Calculated properties

## PdAuCu3 (#15), +3% shear deformation between [010] and [100]
HSE06 results
DOS within ~0.2 eV of E_F: 0.227 states/eV per atom

## Ta2IrCo3Ni2 (#65)
HSE06 results
cell volume per atom: 12.6 Å³ per atom

## Zr3ZnP (Cmcm)
PBEsol results
remark: without LO-TO splitting
highest phonon wavenumber at q = 0 (without LO–TO splitting): 452 cm-1

## SrCu (#194)
HSEsol results
DOS within ~0.2 eV of E_F: 0.465 states/eV per atom

## Ni3GeS4 (#25)
PBEsol results
DOS within ~0.4 eV of E_F: 0.725 states/eV per atom
total energy with respect to the I-42m-ordered phase: 27.54 meV/atom

## VPt2Se3Te3 (#157)
LDA results
DOS within ~0.2 eV of E_F: 0.603 states/eV per atom
near-E_F spin polarization: 70.03 %
maximum spin magnetic moment on a single atom: 1.293 Bohr magnetons

## Ca2RuCuO6 (R3)
MACE-MPA-0 (machine-learned potential) results
formation enthalpy: -1.81 eV/atom

## ZnO (#156)
DD-RSH-CAM results
calculated lowest direct bandgap: 3.246 eV
median optical excitation energy: 11.34 eV
measured: ZnO (P63mc): band gap 3.4 eV (0 K)

## Ca3LaRh4Sn8 (Cm)
PBEsol results
cell volume per atom: 22.0 Å³ per atom

## MoFeIr2 (#123), uniaxially strained by -1.2% along [001]
optB86b-vdW results
cell volume per atom: 13.5 Å³ per atom

## Ni2CoAl3 (Cmmm), on the lattice of Ru2CoAl3
PBEsol results
calculated band gap: 0.00 eV

## C12H4I4O2S4 (#2), external pressure of 3 GPa
PET-MAD-S 1.6+D3(BJ) (machine-learned potential) results
cell volume per atom: 14.8 Å³ per atom
measured: C12H4I4O2S4 (P-1) at ambient pressure: volume 17.76 Å³/atom (300 K, diffraction)

## LaMnSiN (#129), uniaxially strained by -1.2% along [001]
LDA results
cell volume per atom: 14.8 Å³ per atom

## ordered Sn1.5Si1.5Pb (#156)
r²SCAN results
crystallographic density D_x: 5.826 g/cm³
mean nearest-neighbour (NN) spacing: 2.639 Å
a-axis lattice constant: 4.397 Å
c-axis length: 14.55 Å
mean distance d_avg of the 4 nearest atoms from the Pb site: 2.725 Å

## Cd4SeTe3 (P3m1)
Stillinger-Weber (force field) results
cell volume per atom: 32.3 Å³ per atom

## Mg4S2I3Br (#8)
rVV10 results
hole effective mass (harmonic mean over directions): 0.543 mₑ
isotropic shear modulus μ (Hill approximation): 14.70 GPa
isotropic Young's modulus in the Voigt–Reuss–Hill (VRH) scheme: 37.67 GPa
VRH Poisson's ratio: 0.281

## MgCdGe2P3As (#1)
PBEsol results
onset energy of strong light absorption (abs. coeff. 10/μm): 1.802 eV
reflectivity at 589 nm: 44.22 %
n at 589 nm: 4.461
extinction coefficient at 589 nm: 1.473
n at 193 nm: 1.395
extinction coefficient at 193 nm: 2.449

## Cd3HgS2Se2 (#160)
Stillinger-Weber (force field) results
isotropic shear modulus μ (Hill approximation): 31.75 GPa
isotropic Young's modulus in the Voigt–Reuss–Hill (VRH) scheme: 80.73 GPa
C11: 104.3 GPa
C12: 37.77 GPa
C13: 34.39 GPa
C33: 107.5 GPa

## Cs4Ag2PAs (#38)
PBEsol results
formation enthalpy: -0.35 eV/atom

## Mg2Ge2P3As (#5)
HSE06 results
formation enthalpy: -0.37 eV/atom

## PrBr3 (Cmcm)
HSE06+D3(BJ) results
maximum spin magnetic moment on a single atom: 1.912 Bohr magnetons

## YInRu2O7 (#74)
r²SCAN results
remark: not the ground state
calculated band gap: 0.00 eV

## Ta2V3W (#166)
LDA results
remark: doubtful: the average over energy may be far from the value at the Fermi level itself, and can even change the other way
DOS within ~0.2 eV of E_F: 0.562 states/eV per atom

## Ni2CoGaO6 (#146), biaxially strained by +2% in the (0001) plane
MACE-MPA-0 (machine-learned potential) results
strain-induced change in total energy: 6.994 meV/atom
average in-plane stress (tensile positive): 5.653 GPa